Simulation summary

cubic K [#225] by WC → density of electronic states g(E) within roughly 0.2 eV on either side of the Fermi level 0.758 states/eV per atom, average Fermi velocity 8.093 10⁵ m/s
hexagonal AuPd2Sn [#187] by r2SCAN → density of electronic states g(E) within roughly 0.2 eV on either side of the Fermi level 0.302 states/eV per atom, average Fermi velocity 7.122 10⁵ m/s, ħω_p (directional average) 5.021 eV, Drude plasma frequency for light polarized in the basal plane 4.661 eV, bare c-axis plasma frequency ωp,c 5.674 eV, direction-averaged ρλ 16.25 10⁻¹⁶ Ω m²
hexagonal Cu2La [#191] by LDA → density of electronic states g(E) within roughly 0.2 eV on either side of the Fermi level 0.589 states/eV per atom, average Fermi velocity 5.552 10⁵ m/s
cubic Al2La [#227], in the unit cell of Mg2La by optB88-vdW → density of electronic states g(E) within roughly 0.2 eV on either side of the Fermi level 0.780 states/eV per atom
cubic InLi2Rh [#216] by SCAN → density of electronic states g(E) within roughly 0.2 eV on either side of the Fermi level 0.334 states/eV per atom, average Fermi velocity 8.021 10⁵ m/s
cubic NiSi2 [#225], at p = 8 GPa by r2SCAN → density of electronic states g(E) within roughly 0.2 eV on either side of the Fermi level 0.259 states/eV per atom, average Fermi velocity 6.453 10⁵ m/s, ħω_p (directional average) 5.316 eV, direction-averaged ρλ 13.99 10⁻¹⁶ Ω m² [experiment: NiSi2 (Fm-3m) at ambient pressure: plasma energy = 4.6 eV (Drude fit to optical constants)]
tetragonal CuIrTa2 [#139] by LDA → density of electronic states g(E) within roughly 0.2 eV on either side of the Fermi level 0.721 states/eV per atom, average Fermi velocity 4.623 10⁵ m/s
trigonal C2HfTa [#164] by PBE → density of electronic states g(E) within roughly 0.2 eV on either side of the Fermi level 0.285 states/eV per atom, average Fermi velocity 6.159 10⁵ m/s
TaVC2 [R3m], on the lattice of TaSiC2 by optB88-vdW → density of electronic states g(E) within roughly 0.2 eV on either side of the Fermi level 0.508 states/eV per atom, average Fermi velocity 3.598 10⁵ m/s
orthorhombic BaGe [#63], in the unit cell of BaSi by PBE → density of electronic states g(E) within roughly 0.2 eV on either side of the Fermi level 0.359 states/eV per atom, average Fermi velocity 3.474 10⁵ m/s
tetragonal CN2Ti2V [#139] by LDA → density of electronic states g(E) within roughly 0.2 eV on either side of the Fermi level 0.393 states/eV per atom
rhombohedral C2GeW [#160], in the unit cell of WSiC2 by r2SCAN → density of electronic states g(E) within roughly 0.2 eV on either side of the Fermi level 0.310 states/eV per atom, average Fermi velocity 4.380 10⁵ m/s, ħω_p (directional average) 3.982 eV, Drude plasma frequency for light polarized in the basal plane 4.301 eV, bare c-axis plasma frequency ωp,c 3.249 eV, direction-averaged ρλ 14.85 10⁻¹⁶ Ω m²
trigonal C3Hf2Zr [#164], in the unit cell of Hf2TiC3 by r2SCAN → density of electronic states g(E) within roughly 0.2 eV on either side of the Fermi level 0.122 states/eV per atom, ħω_p (directional average) 3.549 eV, Drude plasma frequency for light polarized in the basal plane 3.530 eV, bare c-axis plasma frequency ωp,c 3.587 eV, direction-averaged ρλ 28.39 10⁻¹⁶ Ω m², ρ0λ within the basal plane 29.04 10⁻¹⁶ Ω m²
Hf2Pd [I4/mmm], on the lattice of Hf2Au by PBE → density of electronic states g(E) within roughly 0.2 eV on either side of the Fermi level 0.782 states/eV per atom, average Fermi velocity 3.816 10⁵ m/s
ZrIr3 [Pm-3m], on the lattice of TiIr3 by r2SCAN → density of electronic states g(E) within roughly 0.2 eV on either side of the Fermi level 0.564 states/eV per atom, average Fermi velocity 6.055 10⁵ m/s
rock salt CHf, [001]–[110] shear strain: +3% by PBEsol → density of electronic states g(E) within roughly 0.2 eV on either side of the Fermi level 0.146 states/eV per atom, ħω_p (directional average) 3.604 eV, direction-averaged ρλ 26.77 10⁻¹⁶ Ω m², energy difference ΔE with respect to the unstrained lattice 5.986 meV per atom, shear stress 5.215 GPa
tetragonal C4NbTaTi2 [#123], in the unit cell of Hf2TaNbC4 by PBE → density of electronic states g(E) within roughly 0.2 eV on either side of the Fermi level 0.344 states/eV per atom
cubic LuPbPd2 [#225], in the unit cell of LuPd2Sn by LDA → density of electronic states g(E) within roughly 0.2 eV on either side of the Fermi level 0.420 states/eV per atom, average Fermi velocity 6.098 10⁵ m/s
rhombohedral Ni3P2Sn2 [#166] by PW91 → density of electronic states g(E) within roughly 0.2 eV on either side of the Fermi level 0.572 states/eV per atom
tetragonal Al5NbTiW [#123] by revTPSS → density of electronic states g(E) within roughly 0.2 eV on either side of the Fermi level 0.503 states/eV per atom
tetragonal PtRuSi2Ti [#119] by r2SCAN → density of electronic states g(E) within roughly 0.2 eV on either side of the Fermi level 0.493 states/eV per atom, modulus of rigidity (Hill average) 73.85 GPa, aggregate Young's modulus Y (VRH) 197.2 GPa, C11 304.5 GPa, C12 156.8 GPa, C13 128.7 GPa
A15 SnZr3 by PBEsol → density of electronic states g(E) within roughly 0.2 eV on either side of the Fermi level 1.384 states/eV per atom, modulus of rigidity (Hill average) 43.81 GPa, aggregate Young's modulus Y (VRH) 116.2 GPa, C11 202.2 GPa, C12 66.22 GPa, C44 32.41 GPa
hexagonal MoP3ReTa [#174] by PBEsol → density of electronic states g(E) within roughly 0.2 eV on either side of the Fermi level 0.351 states/eV per atom, modulus of rigidity (Hill average) 136.8 GPa, aggregate Young's modulus Y (VRH) 345.2 GPa, C11 352.9 GPa, C12 142.9 GPa, C13 182.7 GPa
hexagonal close-packed Mg by vdW-DF-C09 → density of electronic states g(E) within roughly 0.2 eV on either side of the Fermi level 0.365 states/eV per atom